We ran r2SCAN+D3(BJ) on rock-salt magnesium selenide and found that its formation enthalpy is -1.5 eV per atom. In experiments on it, the formation enthalpy is -272.3 kJ/mol (rocksalt, 298 K).
We ran PBEsol on SnCu2 (I4/mmm) and found that its compression modulus is 112 GPa.
When tetragonal ordered RbI0.5Cl0.5 (P4/mmm, #123) is calculated with PBE+D3, the cell volume per atom is 46 Å3/atom.
We ran PBEsol on B1 sodium bromide (+1% uniaxial strain along [001]) and found that its lowest zone-centre optic mode frequency (negative when imaginary) is 126.3 cm-1.
We ran PET-OMAD-S (machine-learned potential) on L10 PtZn (at 7.5 GPa) (remark: without LO-TO splitting) and found that its highest phonon wavenumber at q = 0 (without LO–TO splitting) is 222 cm-1.
When trigonal SrZn2P2 (P-3m1, #164) is calculated with HSE06@PBE, the computed Eg^dir is 1.783 eV. When SrZn2P2 (P-3m1) is measured, the smallest direct gap is 1.89 eV (powder, diffuse reflectance).
When rock-salt calcium sulfide (-1.5% biaxial strain in the (001) plane) is calculated with PBEsol (remark: doubtful), the electron effective mass is 0.39 m_e.
When tetragonal TaNb2 (I4/mmm, #139) is calculated with PBEsol, the θD from the mean sound velocity is 261.8 K.